Computed values

Task: estimate the PBEsol+SOC result for Fe5Mn (F-43m) (at 5 GPa).
Answer: density of states within about 0.2 eV of the Fermi level 0.817 states/eV per atom, largest spin moment on one atom 3.327 μB and largest orbital moment on one atom, in size 0.050 μB

Task: estimate the r²SCAN result for KSnS3 (P-1) (-4.5% biaxial strain in the (001) plane).
Answer: lowest optical phonon at the zone centre (negative if imaginary) 64.78 cm⁻¹

Q: What does r²SCAN give for Na2HgSiS2Se2 (Fmm2)?
A: The density is 3.922 g/cm³, the mean distance to the nearest neighbour is 2.377 Å, the lattice constant a is 7.942 Å, the lattice constant b is 8.149 Å, the lattice constant c is 13.00 Å and the mean distance from the Na site to its 4 nearest neighbours is 2.773 Å.

Q: What does r2SCAN+D3(BJ)-ATM give for 2H-TaS2 (P63/mmc) (+3% uniaxial strain along [11-20])?
A: The density of states within about 0.2 eV of the Fermi level is 0.772 states/eV per atom, the energy relative to the unstrained cell is 9.390 meV/atom and the uniaxial stress, positive in tension is 5.035 GPa.

Q: What does SOGGA give for CaS3 (Aea2) (remark: doubtful)?
A: The mean electronic relative permittivity is 6.964 and the long-wavelength refractive index (mean over directions) is 2.639.

Task: estimate the HSE06 result for Zn2PdTa3 (P4/mmm).
Answer: formation energy -0.10 eV/atom

Task: estimate the PBEsol result for MoV2HfO6 (R3) (remark: doubtful).
Answer: largest spin moment on one atom 1.445 μB

Task: estimate the r²SCAN result for InBi3O (Pm-3m).
Answer: density 10.00 g/cm³, mean distance to the nearest neighbour 2.713 Å, lattice constant a 5.010 Å and mean distance from the In site to its 12 nearest neighbours 3.543 Å

Task: estimate the PBEsol result for AuSbF6 (R-3) (remark: doubtful).
Answer: hole mass (harmonic mean over directions) 4.048 m_e

Q: What does r²SCAN give for FePt2Zn (P4/mmm) (remark: without LO-TO splitting)?
A: The highest zone-center phonon frequency is 257 cm-1.

Task: estimate the r2SCAN+SOC result for Ga2PSb (R3m) (-1.2% uniaxial strain along [0001]).
Answer: density of states within about 0.2 eV of the Fermi level 0.017 states/eV per atom

Q: What does AM05 give for WBi6O12 (R-3)?
A: The volume is 15.1 Å³/atom.

Q: What does HSE06 give for FeCoB2 (Amm2) (remark: doubtful)?
A: The formation energy is -0.08 eV/atom.

Task: estimate the r²SCAN result for Rb4HCl2Br (P2/m) (remark: without LO-TO splitting).
Answer: highest zone-center phonon frequency 446 cm-1

Q: What does HSE06 give for Ga2CS (I-42d) (on the lattice of Al2CS)?
A: The calculated smallest direct gap is 2.482 eV.

Task: estimate the PBEsol result for wurtzite BeTe (P63mc).
Answer: volume 22.1 Å³/atom

Task: estimate the GAM result for PtBaO3 (Cmcm).
Answer: formation energy -1.11 eV/atom

Task: estimate the PET-MAD-S 1.6 (machine-learned potential) result for In2Ba2O5 (Ima2) (+2.4% uniaxial strain along [100]).
Answer: volume 17.1 Å³/atom
When unstrained In2Ba2O5 (Ima2) is measured, the volume is 16.97 Å³/atom (diffraction).

Task: estimate the OFR2 result for AuTa4C2P (P-6m2).
Answer: volume 14.0 Å³/atom

Q: What does CAM-B3LYP give for SrPb2O2F2 (C2/m)?
A: The calculated band gap is 6.19 eV.

Q: What does PBEsol give for Zn2GeO4 (Cmmm)?
A: The formation energy is -1.53 eV/atom.

Task: estimate the PBEsol result for Zn4AuHf (P6/mmm).
Answer: lowest optical phonon at the zone centre (negative if imaginary) 67.98 cm⁻¹

Q: What does optB86b-vdW give for BiSbSSe2 (Cm)?
A: The mean electron effective mass is 0.18 m_e.

Q: What does HSE06 give for Cu2LiRbBr4 (I222)?
A: The density is 3.572 g/cm³, the mean distance to the nearest neighbour is 2.481 Å, the lattice constant a is 6.793 Å, the lattice constant b is 8.287 Å, the lattice constant c is 8.902 Å and the mean distance from the Rb site to its 8 nearest neighbours is 3.636 Å.